Formula  Space group  Case  Functional  Result  experiment
GaRuMg  Pmmm  +2.4% biaxial strain in the (100) plane, other dimensions held  r²SCAN  DOS within ~0.2 eV of EF 0.644 states/eV per atom; mean Fermi velocity ⟨vF⟩ 4.302 10⁵ m/s; E_strained − E_unstrained 13.73 meV atom⁻¹; half-trace of the in-plane stress tensor (compression negative) 4.590 GPa  -
AlBN2  Pmn21  -0.5% biaxial strain in the (001) plane  DD-PBE0  calculated min. direct gap 6.489 eV  -
In2AuAg3Y6  I4mm  -  SevenNet-0 (machine-learned potential)  atomic volume 25.1 Å³ per atom  -
AuZr4  I4/mmm  -  MACE-MPA-0 (machine-learned potential)  bulk modulus B0 109 GPa  -
Bi2SrO6  P-31m  -  r²SCAN  a-axis lattice constant 5.585 angstrom; c 5.368 angstrom; ρ 6.888 g/cm3; nearest-neighbor distance averaged over all atoms 2.168 angstrom  a = 5.541, c = 5.34 Å (diffraction)
AuCu3Ba4  P-6m2  -  PET-OMAD-S (machine-learned potential)  E_f -0.13 eV/atom  -
SnCu  P6/mmm  -  MACE-MPA-0 (machine-learned potential)  wavenumber of the lowest-lying optical phonon at the Brillouin zone centre (negative if imaginary) 32.27 cm^-1  -
BiNaF4  P4/mmm  -  M11-L  calculated energy band gap 3.78 eV  -